[DFT (r2SCAN)] Hf2NbSi8Ti5 (Pmm2), +2.4% biaxial strain parallel to (010): mean atomic volume = 16.0 Å³ per atom
[MACE-MPA-0 (machine-learned potential)] Se2Te3Zn5 (R3m), -1.2% biaxial strain parallel to (0001): mean atomic volume = 27.0 Å³ per atom
[DFT-PBE] GeO4Sn (P-42_1m): mean atomic volume = 11.2 Å³ per atom
[rSCAN] I3PbTl (Pm-3m): mean atomic volume = 49.1 Å³ per atom; vs measured: I3PbTl (Cmcm): volume = 40.81 Å³/atom (diffraction)
[WC] Bi4Se3 (R-3m): mean atomic volume = 30.3 Å³ per atom; vs measured: volume = 30.08 Å³/atom (diffraction)
[DFT-PBE] A15 PbV3, +0.8% uniaxial deformation along [111]: mean atomic volume = 15.8 Å³ per atom; vs measured: unstrained PbV3 (Pm-3n): volume = 15.04 Å³/atom (diffraction)
[MACE-MPA-0 (machine-learned potential)] GaIn2Sb3 (Imm2): mean atomic volume = 33.9 Å³ per atom
[DFT-PBEsol] SnS (Pnma), -1.6% biaxial strain in the (010) plane: mean atomic volume = 23.0 Å³ per atom; vs measured: unstrained SnS (Pnma): volume = 24.54 Å³/atom (diffraction)
[DFT (LDA)] CuGaF2Cl2 (P4mm): mean atomic volume = 17.4 Å³ per atom
[PET-OMat-S (machine-learned potential)] MnFePt2 (I-4m2): mean atomic volume = 14.5 Å³ per atom
[DFT (r2SCAN)] Mg3ZnS4 (P3m1): mean atomic volume = 21.8 Å³ per atom
[GFN1-xTB (tight binding)] 3R-MoS2 (R3m), under 1.5 GPa pressure (remark: doubtful: it relaxed to a cell whose proportions differ from the given one's by over 8%): mean atomic volume = 17.3 Å³ per atom; vs measured: MoS2 (R3m) at ambient pressure: volume = 17.68 Å³/atom (diffraction)
[DFT-PBEsol] Co3Pd2PtSi3 (Amm2): mean atomic volume = 12.4 Å³ per atom
[DFT-PBE] TiSn3S7Te (R3m), +0.75% biaxial strain in the (0001) plane: mean atomic volume = 25.1 Å³ per atom
[PET-OMat-S (machine-learned potential)] Li2O6SbTa (C2/m): mean atomic volume = 12.5 Å³ per atom
[rev-vdW-DF2] Nb (Im-3m): mean atomic volume = 18.1 Å³ per atom; vs measured: volume = 17.98 Å³/atom (diffraction)